DFT results

CaZn₂As₂ [P3̄m1], under 6 GPa; DFT-PBEsol (remark: without LO-TO splitting); top zone-centre optical mode 238 cm-1
boron suboxide (B₆O) [R3̄m]; DFT-PBEsol (remark: without LO-TO splitting); top zone-centre optical mode 1149 cm-1
NaZnAs [P4/nmm], -1.5% biaxial strain parallel to (001); DFT-PBEsol (remark: without LO-TO splitting); top zone-centre optical mode 231 cm-1
wurtzite ZnO [P63mc], at 12 GPa; PET-OMAD-S (machine-learned potential) (remark: without LO-TO splitting); top zone-centre optical mode 581 cm-1 [observed: ZnO (P63mc): highest zone-centre phonon 552 cm⁻¹ (the silent B1 mode, at 10 K, by inelastic neutron scattering, on a single crystal)]
Ca2N [R-3m], -1.5% biaxial strain in the (0001) plane; revPBE (remark: without LO-TO splitting); top zone-centre optical mode 412 cm-1
rock-salt TiC [Fm-3m], +1.12% shear strain between [110] and [001]; MACE-MPA-0 (machine-learned potential) (remark: without LO-TO splitting); top zone-centre optical mode 461 cm-1
NiCuAl₂ [P4/mmm]; PET-OMat-S (machine-learned potential) (remark: without LO-TO splitting); top zone-centre optical mode 346 cm-1
CuIr [P3̄m1]; DFT-PBEsol (remark: without LO-TO splitting); top zone-centre optical mode 250 cm-1
ordered Mg₀.₅Cd₀.₅Se [R3m]; DFT-PBEsol (remark: without LO-TO splitting); top zone-centre optical mode 278 cm-1
sodium azide (NaN₃) [R3̄m], under 6 GPa; DFT-PBEsol (remark: without LO-TO splitting); top zone-centre optical mode 2328 cm-1
CaZn2Sb2 [P-3m1], at 3 GPa; DFT-PBEsol (remark: without LO-TO splitting); top zone-centre optical mode 200 cm-1
TiTaGe2 [P4/mmm]; MACE-MPA-0 (machine-learned potential) (remark: without LO-TO splitting); top zone-centre optical mode 254 cm-1
TiMoN [I4̄m2]; PET-OMAD-S (machine-learned potential) (remark: without LO-TO splitting); top zone-centre optical mode 660 cm-1
TaMoC₂ [P3̄m1]; SevenNet-0 (machine-learned potential) (remark: without LO-TO splitting); top zone-centre optical mode 630 cm-1
CuY [Pm-3m]; PET-OMat-S (machine-learned potential) (remark: without LO-TO splitting); top zone-centre optical mode 141 cm-1
TiMo [Pm3̄m]; DFT-PBEsol (remark: without LO-TO splitting); top zone-centre optical mode 247 cm-1
rock-salt HfC [Fm-3m]; DFT-PBEsol (remark: without LO-TO splitting); top zone-centre optical mode 451 cm-1
Ta2WN3 [P-62m]; MACE-MPA-0 (machine-learned potential) (remark: without LO-TO splitting); top zone-centre optical mode 490 cm-1
AlScIn2N4 [I-4m2]; DFT-PBEsol (remark: without LO-TO splitting); top zone-centre optical mode 557 cm-1
Zr₂HfN₃ [P3̄m1]; MACE-MPA-0 (machine-learned potential) (remark: without LO-TO splitting); top zone-centre optical mode 481 cm-1
CsCl-type nickel beryllide; PET-OMAD-S (machine-learned potential) (remark: without LO-TO splitting); top zone-centre optical mode 495 cm-1
B2NP [P3m1]; DFT-PBEsol (remark: without LO-TO splitting); top zone-centre optical mode 960 cm-1
AgNi₂Sn [Fm3̄m]; DFT-PBEsol (remark: without LO-TO splitting); top zone-centre optical mode 210 cm-1
rock-salt titanium nitride, +2.4% strain along the [111] axis, no transverse cell relaxation; PET-OMAD-S (machine-learned potential) (remark: without LO-TO splitting); top zone-centre optical mode 513 cm-1